Simulation summary

ErSi2 (space group P6/mmm)
functional: MACE-MPA-0 (machine-learned potential)
remark: not the ground state
lowest zone-centre optic mode frequency (negative when imaginary): 135.2 cm-1

orthorhombic P1 Sb3 Y4 (space group Cmmm), on the lattice of Sc4PSb3
functional: GGA-PBEsol
DOS within ~0.2 eV of EF: 0.163 states/eV per atom

cubic Cu7 Ge1 (space group Fm-3m), +2.25% shear strain between [110] and [001]
functional: GGA-PBEsol
electron-phonon coupling strength λ: 0.184
electronic mean free path ℓ at 300 K: 20.10 nm

triclinic Hg4 S3 Se5 Zn4 (space group P1)
functional: r²SCAN
mean interatomic distance between selenium and its 4 nearest neighbouring atoms: 2.563 angstrom

cubic PbTiO3
functional: PET-MAD-S 1.6 (machine-learned potential)
remark: without LO-TO splitting
top zone-centre optical mode: 479 cm-1
experiment: PbTiO3 (tetragonal, P4mm): highest zone-centre phonon = 794 cm⁻¹ (single crystal, A1(LO3) mode, Raman)

CrPb2 (space group I4/mmm)
functional: HSE
remark: not the ground state; doubtful: it relaxed to a cell whose proportions differ from the given one's by over 8%; without LO-TO splitting
top zone-centre optical mode: 123 cm-1

orthorhombic Cs2 Se3 Ti1 (space group Cmcm), -1% biaxial strain in the (010) plane
functional: GGA-PBEsol
cell volume per atom: 33.2 Å^3/atom

tetragonal Nb1 Ru6 Si4 W1 (space group I4/mmm)
functional: GGA-PBEsol
remark: without LO-TO splitting
top zone-centre optical mode: 418 cm-1

rhombohedral F6 Sc1 Tl1 (space group R-3), at 5 GPa
functional: HSE
relative volume variation: -22.61 %

tetragonal Fe2 Ga1 Mo1 N1 (space group P4/mmm)
functional: mBEEF
formation enthalpy: -0.21 eV per atom

Sb2S2Se (space group R-3m)
functional: PET-MAD-S 1.6+D3(BJ) (machine-learned potential)
formation enthalpy: -0.29 eV per atom

rhombohedral Cu1 La1 O3 (space group R-3c), +2.4% uniaxial strain along [11-20]
functional: r²SCAN
remark: without LO-TO splitting
top zone-centre optical mode: 590 cm-1

RhAl (space group R-3m)
functional: r²SCAN
DOS within ~0.4 eV of EF: 0.325 states/eV per atom
shear modulus (VRH average): 118.2 GPa
Hill-averaged Young's modulus: 300.1 GPa
elastic constant C11: 377.1 GPa
elastic constant C12: 139.4 GPa
elastic constant C13: 134.1 GPa

Pt9CdIn2 (space group P-3m1)
functional: HSE
cell volume per atom: 16.0 Å^3/atom

orthorhombic Ga1 O4 Ta1 (space group Pnc2)
functional: HISS
calculated band gap: 5.96 eV
experiment: Ga1 O4 Ta1 (P2/c): band gap = 4.61 eV (powder, diffuse reflectance)

CaTlO6Cl (space group P312)
functional: r2SCAN+D3(BJ)-ATM
me*: 0.45 mₑ